We ran HSE06 hybrid DFT on AgCu4Sr [R3m] and found that its density of electronic states g(E) within roughly 0.4 eV on either side of the Fermi level is 0.326 states/eV per atom, its Voigt–Reuss–Hill shear modulus is 18.90 GPa, its E_VRH is 51.19 GPa, its highest Γ-point phonon frequency of the simulation cell is 227.2 cm-1, its ν_H is 0.354 and its longitudinal wave speed c_L in a polycrystal is 3.449 km s⁻¹.

We ran DFT (PBEsol) on Zn4AuIr2 [Cmmm] and found that its elastic Debye temperature θ_D is 300.1 K.

We ran DFT (PBEsol) on ZnSrBa2 [P4/mmm] and found that its formation enthalpy is -0.08 eV per atom.

We ran PET-OMAD-S+D3(BJ) (machine-learned potential) on Ga2TeSe [P-6m2] (remark: without LO-TO splitting) and found that its highest-frequency Γ mode without LO–TO splitting is 297 cm-1.

We ran r2SCAN meta-GGA on AlIn2NAs2 [I-4m2] (+1% biaxial strain in the (001) plane) and found that its strain energy is 1.444 meV/atom and its mean in-plane stress (negative in compression) is 1.091 GPa.

We ran DFT (PBEsol) on Au3HgTa4Zr4 [I4mm] and found that its wavenumber of the lowest-lying optical phonon at the Brillouin zone centre (negative if imaginary) is 57.85 cm-1.

When CaSrNI [P-6m2] is calculated with PBEsol+D3(BJ) (remark: without LO-TO splitting), the highest-frequency Γ mode without LO–TO splitting is 463 cm-1.

When wurtzite ZnTe [P63mc] (+1.2% shear strain between [11-20] and [0001]) is calculated with WC, the calculated band gap is 1.27 eV. In experiments on ZnTe (P63mc), the band gap is 2.3 eV (nanostructure, micro-photoluminescence of single nanowires at room temperature).

We ran DFT (PBEsol) on BiAlZn2O6 [R3] and found that its wavenumber of the lowest-lying optical phonon at the Brillouin zone centre (negative if imaginary) is 118.8 cm-1.

We ran r2SCAN meta-GGA on Pd5Pt [P-6m2] (remark: doubtful) and found that its electron-phonon coupling constant λ is 0.822.

We ran r2SCAN meta-GGA on ZnRb2I3Cl [Immm] (remark: without LO-TO splitting) and found that its highest-frequency Γ mode without LO–TO splitting is 144 cm-1.

When InS [I4/mmm] is calculated with vdW-DF3-opt2, the calculated band gap is 0.00 eV. Experiment gives InS (orthorhombic, Pnnm) a band gap of 1.9 eV.